Calculated properties

Calculations on Mg3Y3Zn2Al (space group P-62m) with DFT-r2SCAN yield a mean atomic volume of 23.1 Å³/atom. With r²SCAN+SOC, we obtain for W$_3$NbC$_4$ (space group Amm2) a mean atomic volume of 10.7 Å³/atom. Calculations on Y$_3$Mg (space group Pm-3m) with AM05 yield a mean atomic volume of 29.1 Å³/atom. Calculations on AlInGaBAs$_4$ (space group Pm) with PET-MAD-S 1.6 (machine-learned potential) yield a mean atomic volume of 21.5 Å³/atom. Calculations on VWSi$_2$C$_4$ (space group P3m1) with SG4 yield a mean atomic volume of 11.0 Å³/atom. With DFT-HSE06, we obtain for K$_2$CdCl$_4$ (space group C2/m) a mean atomic volume of 28.5 Å³/atom. Calculations on MgZn$_3$Si$_2$O$_8$ (space group Cm) with DFT-HSE06 yield a mean atomic volume of 8.9 Å³/atom. With DFT-PBEsol, we obtain for CaMg$_2$S$_3$ (space group Immm) a mean atomic volume of 19.1 Å³/atom. Calculations on Cd5S4Se (space group Imm2) with Stillinger-Weber (force field) yield a mean atomic volume of 25.4 Å³/atom. Calculations on TiRh$_2$Li (space group P4/mmm) with HSEsol yield a mean atomic volume of 12.9 Å³/atom. Calculations on La$_2$AsSe (space group P4/mmm) with DFT-r2SCAN yield a mean atomic volume of 29.0 Å³/atom. With rev-vdW-DF2, we obtain for SiH (space group R-3m) a mean atomic volume of 16.0 Å³/atom. Measurements on SiH (P-3m1) find a volume of 17.15 Å³/atom (diffraction). With CHGNet 0.3.0 (machine-learned potential), we obtain for La$_6$Sb$_3$Se$_2$S (space group C2/m) (+3% axial strain in the [010] direction) a mean atomic volume of 31.7 Å³/atom. Calculations on Au$_5$Ge (space group C2/m) with DFT-r2SCAN yield a mean atomic volume of 17.7 Å³/atom. With DFT-r2SCAN, we obtain for ScAgGa (space group P-6m2) a mean atomic volume of 18.4 Å³/atom. Calculations on Nb3Ni (space group Pm-3n) with DFT (LDA) yield a mean atomic volume of 15.6 Å³/atom.